First-principles data

crystal & space group & case & method & remark & result & measured \\
\hline
orthorhombic Ag$_{2}$CdSiSeTe$_{3}$ & Aem2 & Cm-ordered, unlike-pair fraction 42% & DFT-HSE06 & - & volume 30.2 Å³ per atom & - \\
rhombohedral RuCoNi$_{2}$Si$_{8}$ & R$\bar{3}$m & at 6 GPa & r2SCAN+rVV10+SOC & - & electronic density of states near the Fermi level (within about 0.4 eV) 0.234 states/eV per atom & - \\
alpha′-Ag$_{3}$In & Pm$\bar{3}$m & - & vdW-DF3-opt2 & - & lowest Γ-point phonon frequency excluding acoustic modes (imaginary reported as negative) 90.80 1/cm & - \\
α-NbO$_{2}$ & I4$_{1}$/a & - & PET-MAD-S 1.6 (machine-learned potential) & - & volume 11.7 Å³ per atom & volume = 11.69 Å³/atom (diffraction) \\
rhombohedral Y$_{4}$CuAg$_{2}$In & R$\bar{3}$m & - & SOGGA & - & volume 22.8 Å³ per atom & - \\
monoclinic ordered Mg$_{0.125}$Zn$_{0.875}$O & Cm & +0.8% (100) biaxial strain & rigid-ion Morse (force field) & - & volume 11.8 Å³ per atom & - \\
B1 YN & - & -1% (111) biaxial strain & DFT-HSE06 & - & theoretical band gap E$_{g}$ 1.03 eV & unstrained YN (Fm-3m): band gap = 1.5 eV \\
tetragonal FePt$_{3}$Pd$_{12}$ & P4/mmm & - & MACE-MPA-0 (machine-learned potential) & - & ΔE$_{f}$ -0.05 eV/atom & - \\
tetragonal PtS & P4$_{2}$/m & - & DFT-r2SCAN & - & volume 17.2 Å³ per atom & PtS (P42/mmc): volume = 18.36 Å³/atom (diffraction) \\
Co2CuIn2 & I4/mmm & - & PBEsol+DMFT & - & max. long-lived d moment (PM state) 0.994 μ_B; highest instantaneous on-site magnetic moment of the d electrons 1.613 μ_B; quasiparticle mass enhancement 3.119 & - \\
rhombohedral WAl$_{5}$ & R32 & - & OFR2 & - & electronic density of states near the Fermi level (within about 0.2 eV) 0.261 states/eV per atom & - \\
rhombohedral Y$_{6}$WO$_{12}$ & R$\bar{3}$ & - & HSE06+BSE & - & binding energy of the first direct exciton 1.110 eV; E$_{X}$ (lowest bright state) 4.064 eV; RI at 589 nm (incl. excitons) 2.161 & - \\
tetragonal AuBSe$_{2}$ & I$\bar{4}$2d & - & DFT-PBEsol & without LO-TO splitting & highest phonon wavenumber at q = 0 (without LO–TO splitting) 559 1/cm & - \\
tetragonal Zn$_{2}$TiSe$_{4}$ & I$\bar{4}$2m & - & MS1 & - & volume 25.4 Å³ per atom & - \\
orthorhombic W$_{11}$Ru & Immm & - & GFN1-xTB (tight binding) & - & volume 16.9 Å³ per atom & - \\
rhombohedral TmCsTe$_{2}$ & R$\bar{3}$m & in the TmTlTe$_{2}$ lattice & DFT-PBEsol & - & theoretical band gap E$_{g}$ 0.00 eV & - \\
SmNiSi & I41md & - & PBEsol+SOC & - & theoretical band gap E$_{g}$ 0.00 eV & - \\
Ba2TiMoO6 & Fm-3m & - & r2SCAN+SOC & - & electronic density of states near the Fermi level (within about 0.2 eV) 0.350 states/eV per atom & - \\
trigonal Sr$_{2}$ZnO$_{3}$ & P$\bar{3}$m1 & - & rMS-RPBEl & doubtful & directionally averaged hole effective mass (harmonic mean) 1.220 m_e & - \\
zincblende CdS & F$\bar{4}$3m & shear strain of +1.5% between the [110] and [001] directions & DFT-r2SCAN & - & electron band mass 0.15 m_e & unstrained CdS (P63mc): electron mass = 0.2 m_e (300 K) \\
InGaAl2N3P & Imm2 & - & vdW-DF & doubtful: it includes the strain energy of another functional's geometry & energy relative to the Cm ordering 5.436 meV per atom & - \\
CdHg3S2Te2 & R3m & +1% uniaxial strain along [1-100] & DFT-r2SCAN & - & average Poisson strain -0.371 % & - \\
PbGe4Se3Te2 & I4mm & - & DFT (LDA) & - & volume 24.8 Å³ per atom & - \\
Ni2CuIn2 & P-3m1 & -1.5% biaxial strain in the (0001) plane & MGGAC & - & theoretical band gap E$_{g}$ 0.00 eV & - \\